1. face-centered cubic molybdenum: r2SCAN+rVV10 (remark: doubtful: the cell is unstable against strain in DFT) C11 92.58 GPa, C12 341.0 GPa, C44 -34.64 GPa
2. hexagonal TaN (tantalum(III) nitride) in #194: PBEsol mass density 15.23 g/cm3, mean nearest-neighbor separation 2.222 angstrom, a-axis length 2.892 angstrom, lattice constant c 5.866 angstrom, Ta-site bond length averaged over the 6 nearest neighbours 2.222 angstrom; vs experiment: a = 3.048, c = 4.918 Å (diffraction); TaN (ε, hexagonal, P-62m): density 13800 kg/m³
3. beta-gallium sesquioxide, biaxially strained by +3% in the (001) plane, cell otherwise fixed: GFN1-xTB (tight binding) ΔE vs. the undeformed cell 16.98 meV atom⁻¹, ⟨σ∥⟩ (tension positive) 7.606 GPa
4. hexagonal BaAu5 in #191: r2SCAN+D3(BJ) average volume per atom 22.2 A^3/atom; vs experiment: volume 21.23 Å³/atom (diffraction)
5. rhombohedral Ti3Ta2Nb2N7 in #160: PBE ΔHf -1.28 eV atom⁻¹
6. Rb2MoCl6 in Fm-3m: LDA DOS at EF 0.587 states/eV per atom, spin polarization near EF 100 %, largest local magnetic moment (spin contribution) 1.573 μB
7. tetragonal MgScSe2I in #119: PET-MAD-S 1.6 (machine-learned potential) ΔHf -1.43 eV atom⁻¹
8. orthorhombic SiO2 (silicon(IV) oxide) in #33, shear strain of +1.5% between the [100] and [010] directions: PBE (remark: doubtful) harmonic average of the effective mass of holes over crystal directions 2.342 m_0
9. rhombohedral LaYGa2O6 in #155, -1% uniaxial strain parallel to [0001]: PET-OMat-S (machine-learned potential) ΔE vs. the undeformed cell 0.826 meV atom⁻¹, tension-positive uniaxial stress -2.264 GPa
10. Ga3AlP4 in P-4m2: GFN1-xTB (tight binding) Voigt–Reuss–Hill shear modulus 36.98 GPa, VRH-averaged elastic modulus E 94.24 GPa, C11 125.0 GPa, C12 31.57 GPa, C13 52.50 GPa, C33 103.2 GPa
11. monoclinic Si5GeN8 in #6: PET-MAD-S 1.6 (machine-learned potential) average volume per atom 10.7 A^3/atom
12. hexagonal CdIn2GeO6 in #187: r2SCAN N(E) within ~0.2 eV of EF 0.073 states/eV per atom